Computed values

At the GGA-PBEsol level, HfO6Sn2Ti (Amm2, #38) (constrained to the Pb2HfTiO6 lattice) shows a reciprocal of the direction-averaged inverse hole effective mass of 0.491 m0.
At the GGA-PBEsol level, AlCdGa3MgSe8 (R3m, #160) (remark: doubtful) shows a reciprocal of the direction-averaged inverse hole effective mass of 0.635 m0.
At the LDA level, Bi2O6PbSn (R3, #146) (biaxial ε_∥ = +1%, (10-10) plane) shows a reciprocal of the direction-averaged inverse hole effective mass of 1.347 m0, an E_strain of 0.199 meV/atom and an average in-plane stress (σ_xx + σ_yy)/2 (tensile > 0) of 0.350 GPa.
According to optB88-vdW, B2Ga3InN6 (P3m1, #156) has a reciprocal of the direction-averaged inverse hole effective mass of 0.648 m0.
At the LDA level, O2PbSeZr (P4/mmm, #123) (pressure: 15 GPa) shows a reciprocal of the direction-averaged inverse hole effective mass of 0.102 m0.
According to GGA-PBEsol, double perovskite MgO6Pb2Te (Fm-3m, #225) (remark: doubtful) has a reciprocal of the direction-averaged inverse hole effective mass of 0.914 m0.
At the GGA-PBEsol level, Ge5N8Si (Cc, #9) (biaxial ε_∥ = -0.8%, (001) plane) (remark: doubtful) shows a reciprocal of the direction-averaged inverse hole effective mass of 1.555 m0.
According to r2SCAN+D3(BJ)-ATM, Ba3O9Ti2Zr (Amm2, #38) (remark: doubtful) has a reciprocal of the direction-averaged inverse hole effective mass of 1.431 m0.
At the r²SCAN level, Al2BiLaO6 (P4_2/mcm, #132) shows a reciprocal of the direction-averaged inverse hole effective mass of 1.061 m0 and a ΔE vs. I-42m order of 3.101 meV/atom.
At the r²SCAN level, B4Fe3LaO12 (R32, #155) (biaxial ε_∥ = +1.5%, (0001) plane) (remark: not the ground state; doubtful: two programs disagree under PBEsol) shows a reciprocal of the direction-averaged inverse hole effective mass of 2.501 m0.
According to LAK, orthorhombic Br3CsPb (Pnma, #62) has a reciprocal of the direction-averaged inverse hole effective mass of 1.610 m0. When it is measured, the hole mass is 0.24 m_e (single crystal, angle-resolved photoelectron spectroscopy).
According to GGA-PBEsol, NbO4Sc (P-4m2, #115) has a reciprocal of the direction-averaged inverse hole effective mass of 1.263 m0.